When KAgS (Cmcm) is calculated with r2SCAN+rVV10, the mass per unit volume is 3.40 g/cm³, the E_hull (compound itself excluded from the hull) is 65 meV/atom and the cohesive energy (E_coh) is 3.11 eV per atom.

When OsB2 (osmium diboride) (Pnma) is calculated with HSE06, the theoretical energy band gap is 0.94 eV. In the lab, OsB2 (Pmmn) shows a band gap of 0 eV (a metal, no gap).

When the (011) facet of ScIrAl (Cmcm) is calculated with r2SCAN, the surface formation energy is 1.68 J m-2.

When KAsS2 (C2/c) (temperature: 300) is calculated with r2SCAN+rVV10, the lattice thermal conductivity along the most conductive direction at room temperature (BTE, r2SCAN) is 0.59 W/m·K, the mean κ_lat at room temperature with no phonon–isotope scattering (r2SCAN phonon BTE) is 0.53 W/m·K, the fractional four-phonon contribution to the inverse lifetime of heat-carrying phonons at room temperature from Boltzmann transport theory at the r2SCAN level is 15.7 %, the phonon MFP at 50% of cumulative κ_L at room temperature from the Boltzmann transport equation with r2SCAN is 6.8 nm, the lattice thermal conductivity along the a axis at room temperature from the Boltzmann transport equation with r2SCAN is 0.59 W/m·K and the phonon thermal conductivity along b at room temperature from r²SCAN Boltzmann transport calculations is 0.59 W/m·K.

We ran PBEsol on YCo2Si2 (I4/mmm) and found that its electron-phonon resistivity at 300 K is 13.7 uOhm cm.

We ran r2SCAN+rVV10 on CaHf3S6 (C2/m) and found that its polarization-dependent reflectance difference (633 nm) is 15 points, its average interband ε_2 from 800 to 2500 nm is 0.1, its volume-normalized absorption cross-section of a small spherical particle in water, averaged over λ = 700–1350 nm is 21.4 μm² per μm³ and its volume-normalized absorption cross-section of a small spherical particle in water, averaged over λ = 400–700 nm is 3.4 μm² per μm³.

When the (01-15) facet of Sn2P2S6 (tin hypothiodiphosphate) (R-3) is calculated with r2SCAN+rVV10, the surface formation energy is 0.21 J m-2.

When K2YScO4 (R-3m) (temperature: 300) is calculated with r2SCAN, the lattice thermal conductivity along the most conductive direction at room temperature (BTE, r2SCAN) is 7.29 W/m·K, the mean κ_lat at room temperature with no phonon–isotope scattering (r2SCAN phonon BTE) is 5.95 W/m·K, the fractional four-phonon contribution to the inverse lifetime of heat-carrying phonons at room temperature from Boltzmann transport theory at the r2SCAN level is 10.8 %, the phonon MFP at 50% of cumulative κ_L at room temperature from the Boltzmann transport equation with r2SCAN is 12.3 nm, the lattice thermal conductivity along the a axis at room temperature from the Boltzmann transport equation with r2SCAN is 7.29 W/m·K and the phonon thermal conductivity along b at room temperature from r²SCAN Boltzmann transport calculations is 7.29 W/m·K.

We ran rev-vdW-DF2 on BiSe (bismuth monoselenide) (C2/m) and found that its volume is 31.2 Å³ per atom. As measured, BiSe (Fm-3m) has a volume of 26.87 Å³/atom (diffraction).

When InGaSe2 (P-6m2) is calculated with HSE06+D3, the formation energy per atom is -0.61 eV per atom.

We ran r2SCAN on K2TiTeO6 (Fm-3m) and found that its B_0 is 173 GPa.

When Zn4GeSiS4 (R3m) is calculated with r2SCAN, the theoretical E_g^dir is 1.56 eV.

When Ba4Bi2Te (I-42d) (temperature: 300) is calculated with derived from AMSET without the carriers' screening of phonons (r2SCAN's bands fitted to HSE06's, with spin-orbit coupling), and from the phonons' Boltzmann equation (r2SCAN+rVV10), the maximum n-type thermoelectric figure of merit at 600 K (κ_L scaled from 300 K) is 0.35.

We ran r2SCAN's bands fitted to HSE06's (with spin-orbit coupling) on half-Heusler yttrium platinum antimonide (temperature: 300, bands: hse06, carriers: holes, doping: 19) and found that its HSE06+SOC band gap of the bands used is 0.58 eV.

When Fe2Ga (Cmmm) is calculated with r2SCAN, the B_0 is 145 GPa.

We ran HSE06 on Th3N4 (thorium(IV) nitride) (I-43d) and found that its theoretical energy band gap is 2.71 eV. As measured, Th3N4 (R-3m) has a band gap of 1.7 eV.

When Li2TaNbRh2In2 (R3m) is calculated with DD-r2SCANH with spin-orbit coupling, the offset of the lowest direct gap above the band gap computed with DD-r²SCANH is 0.22 eV.

We ran r2SCAN's bands fitted to HSE06's (with spin-orbit coupling) on BaCaCd2Sn2P4 (R3m) (temperature: 600, bands: hse06, carriers: holes, doping: 19) and found that its HSE06+SOC band gap of the bands used is 0.39 eV.

When Be2B2O5 (P21) is calculated with r2SCAN, the volume is 7.1 Å³ per atom.

When LiAlSiS4 (I-4) is calculated with time-dependent LDA, the main peak position of the TDDFT energy-loss function is 18.7 eV.

When K5Sr2O2 (P4/mmm) (wavelength: 633, thickness: 10) is calculated with r2SCAN, for the best-conducting or the mean polarisation, the energy of the lowest-lying plasmon mode for the most conducting or the mean polarization is 2.96 eV.

We ran r2SCAN on Tm11S14 (C2/m) and found that its formation energy per atom is -2.33 eV per atom.

We ran r2SCANh on SrLaBi3Nb2O11Te (P21) and found that its theoretical E_g^dir is 1.68 eV, its mass per unit volume is 7.64 g/cm³ and its E_hull (compound itself excluded from the hull) is 15 meV/atom.

We ran r2SCAN+rVV10 on Au3AsS3 (P-43m) and found that its volume is 30.9 Å³ per atom.

We ran Boltzmann equation in r2SCAN+rVV10 on LiIn4P3TeS (Imm2) (temperature: 300) and found that its directionally averaged lattice thermal conductivity κ_L at room temperature from the r2SCAN phonon BTE is 11.33 W/m·K, its minimum over directions of the lattice thermal conductivity (LTC) at room temperature using r²SCAN with a dispersion correction is 3.61 W/m·K, its r2SCAN+rVV10 anisotropy ratio (max/min) of the lattice thermal conductivity at room temperature is 4.4, its mean fractional phonon linewidth ⟨Γ/ω⟩ at room temperature from vdW-corrected r²SCAN is 0.6 % and its r2SCAN BTE coherent share of κ_lat at room temperature is 0.65 %.

When Sn2TeS (Pmn21) (temperature: 900, bands: hse06, carriers: holes, doping: 19) is calculated with strained cells' levels (r2SCAN, without spin-orbit coupling), the valence-band deformation potential is 3.3 eV.

We ran r2SCAN on V3Cr3GaGe (Ia-3) and found that its mean linear thermal expansion coefficient at room temperature within the full quasi-harmonic approximation (r2SCAN) is 12.5 10⁻⁶/K and its r²SCAN fraction of the positive part of CTE(300 K) compensated by modes with γ_i < 0 is 0.00 %.

When WSi2 (tungsten disilicide) (C222) (temperature: 600, bands: hse06, doping: 20) is calculated with r2SCAN's bands fitted to HSE06's (with spin-orbit coupling), the HSE06+SOC band gap of the bands used (negative for band overlap) is -0.16 eV.

When the (001) facet of CsRu2P2 (I4/mmm) is calculated with r2SCAN, the surface formation energy is 0.35 J m-2.

When CaFe3Ti4O12 (Im-3) is calculated with r2SCAN+U, the shear modulus is 113 GPa and the modulus of elasticity is 288 GPa.

When AgNiVO4 (Pnma) is calculated with r2SCAN+U, the B_0 is 120 GPa.

We ran HSE06 on LiLuTaN3 (C2) and found that its theoretical E_g^dir is 2.39 eV, its mass per unit volume is 9.71 g/cm³ and its E_hull (compound itself excluded from the hull) is 42 meV/atom.